Calculated properties

Compound & Space group & System & Theory & Remark & Result & observed \\
\hline
Bi5SbTe9 & - & neutral Te vacancy (site 7 of 9) in a sheet, 30-atom cell & rev-vdW-DF2 & - & calculated widest gap near the Fermi level 0.600 eV; calculated gap between filled and empty levels 0.600 eV & - \\
In$_3$GaSe$_4$ & P3m1 & Zn$_{\mathrm{Ga}}$ center, 1/4 substitution & PBE+D3(BJ) & doubtful: the moment doesn't fit the electron count, so bands are partly filled on this k-mesh & calculated widest gap near the Fermi level 0.219 eV; calculated gap between filled and empty levels 0.000 eV & - \\
GeSiO$_4$ & Cmmm & Sb$_{\mathrm{Si}}$ center, 1/4 substitution & PBE & - & calculated widest gap near the Fermi level 1.595 eV; calculated gap between filled and empty levels 0.000 eV & - \\
WMoO$_4$ & P$\bar{6}$m2 & Sb$_{\mathrm{W}}$ center, 1/4 substitution & r²SCAN+rVV10 & - & calculated widest gap near the Fermi level 0.287 eV; calculated gap between filled and empty levels 0.000 eV & - \\
Bi$_4$S$_3$Te$_3$ & P1 & V$_{\mathrm{S}}^{0}$ center (site 2 of 3), 30 atoms/cell & LDA & - & calculated widest gap near the Fermi level 0.502 eV; calculated gap between filled and empty levels 0.502 eV & undoped Bi2Te1.5S1.5 (alloy, R-3m): band gap 0.2 eV (ARPES at 10-80 K) \\
rock-salt cesium chloride & - & - & HSE06 & - & calculated widest gap near the Fermi level 6.307 eV; calculated gap between filled and empty levels 6.307 eV & CsCl (Pm-3m): band gap 8.3 eV \\
K2TaNbO6 & Pm & neutral O vacancy (site 4 of 5), 30-atom cell & PBEsol & - & calculated widest gap near the Fermi level 1.823 eV; calculated gap between filled and empty levels 0.000 eV & undoped KTa0.5Nb0.5O3 (alloy): band gap 3.6 eV \\
carbon (C) & I4$_1$/amd & N$_{\mathrm{C}}$ center, 1-in-32 doping, with -1% equibiaxial strain parallel to (001) & SCAN & - & calculated widest gap near the Fermi level 3.934 eV; calculated gap between filled and empty levels 0.000 eV & undoped C (diamond, Fd-3m): band gap 5.45 eV (298 K) \\
BaAg$_2$SnSe$_4$ & I222 & - & B3LYP & doubtful & calculated widest gap near the Fermi level 1.475 eV & band gap 1.42 eV (298 K, diffuse reflectance) \\
HgZnSeSO8 & Pm & neutral H interstitial, 24-atom cell & PBEsol & - & calculated widest gap near the Fermi level 1.527 eV; calculated gap between filled and empty levels 0.000 eV & - \\
Na$_2$NiO$_2$ & C2/m & - & BLYP & - & calculated widest gap near the Fermi level 0.596 eV; calculated gap between filled and empty levels 0.596 eV & - \\
MoSSe & - & Cl substituting for Se in a sheet, 25% Cl & PBEsol & doubtful: the moment doesn't fit the electron count, so bands are partly filled on this k-mesh & calculated widest gap near the Fermi level 1.190 eV; calculated gap between filled and empty levels 0.000 eV & - \\
ZrTiO4 & C2/m & Nb substituting for Ti, 1 in 6 & HSE03 & - & calculated widest gap near the Fermi level 4.059 eV; calculated gap between filled and empty levels 0.306 eV; net spin moment of the cell 1 μB; largest spin moment on one atom 0.427 μB & undoped ZrTiO4 (alloy, Pbcn): band gap 3.65 eV (diffuse reflectance at room temperature) \\
Ba$_3$ZrHf$_2$O$_9$ & P4/mmm & - & B3LYP & - & calculated widest gap near the Fermi level 5.250 eV; calculated gap between filled and empty levels 5.250 eV & - \\
WMo3Se3S3Te2 & Pm & - & optB88-vdW & - & calculated widest gap near the Fermi level 0.617 eV; calculated gap between filled and empty levels 0.617 eV & - \\
Mo$_4$S$_7$Se & Cm & Cr$_{\mathrm{Mo}}$ center (site 1 of 4), dopant: Cr, 12.5% & r²SCAN & doubtful & calculated widest gap near the Fermi level 0.569 eV; calculated gap between filled and empty levels 0.569 eV & - \\